DFT results

Pd4Ag2ZnHg (Pmma), 2 + 2 superlattice / DFT (PBEsol) / average volume per atom 15 Å3/atom
MoWAl10 (P312), 1 + 1 superlattice / DFT (PBEsol) / average volume per atom 15 Å3/atom
Pd5Pt5Ru2 (Pmmm), 1 + 1 superlattice / DFT (PBEsol) / average volume per atom 14 Å3/atom
Zr₂FeZn (P4/mmm) / AM05 / average volume per atom 17 Å3/atom
AgCuAlGaSe₂Te₂ (P2), 2 + 2 superlattice / HSE06 hybrid DFT / average volume per atom 26 Å3/atom
Ba₂SrMgS₄ (P2/m) / DFT (PBEsol) / average volume per atom 27 Å3/atom
SrCaO₂ (R3̄m), 2 + 2 superlattice / HSE06 hybrid DFT / average volume per atom 16 Å3/atom
Pb₂SeS (P4/mmm), 3 + 3 superlattice / DFT (PBEsol) (remark: doubtful: the k-mesh, or the interpolation on it, may be too coarse) / average volume per atom 27 Å3/atom
CuPtCo₂O₄ (P2/c), 2 + 2 superlattice / SevenNet-l3i5 (machine-learned potential) / average volume per atom 11 Å3/atom
NbMoCN (P-6m2), 4 + 4 superlattice / DFT (PBEsol) / average volume per atom 11 Å3/atom
Nb₂ZrTiSi₄ (Pm) / DFT (PBEsol) / average volume per atom 15 Å3/atom
Fr2ZnCdAs2 (P-6m2), 2 + 2 superlattice / PET-MAD-S 1.6 (machine-learned potential) / average volume per atom 34 Å3/atom
NaTiS₂ (P3̄m1) / HISS / average volume per atom 18 Å3/atom; vs experiment: NaTiS2 (R-3m): volume 17.87 Å³/atom (diffraction)
MnCoN₂ (P4̄m2), 2 + 2 superlattice / DFT (PBEsol) / average volume per atom 9 Å3/atom
NiPtGe4 (P21212), 2 + 2 superlattice / SevenNet-0 (machine-learned potential) (remark: doubtful: it relaxed to a cell whose proportions differ from the given one's by over 8%) / average volume per atom 17 Å3/atom
InBi (P4/nmm) / DFT (PBEsol) / average volume per atom 29 Å3/atom; vs experiment: volume 29.88 Å³/atom (diffraction)
LaWN₂ (P4/mmm) / HISS / average volume per atom 14 Å3/atom
KNaIn₂As₂ (P2₁/m), 2 + 2 superlattice / HSE06 hybrid DFT / average volume per atom 29 Å3/atom
HfV₃ (P4/nmm) / DFT (PBEsol) / average volume per atom 15 Å3/atom
MgCN₂ (R3̄m) / PET-OMAD-S (machine-learned potential) / average volume per atom 11 Å3/atom
LaPdGe2 (Cmcm) / r2SCAN meta-GGA / average volume per atom 21 Å3/atom
Ca2Co2SnSi (P4mm), 1 + 1 superlattice / DFT (PBEsol) / average volume per atom 19 Å3/atom
Ca2AgN (Cmcm) / DFT (PBEsol) / average volume per atom 20 Å3/atom
TiCo₂AsP (P3̄m1), 2 + 2 superlattice / SevenNet-l3i5 (machine-learned potential) / average volume per atom 14 Å3/atom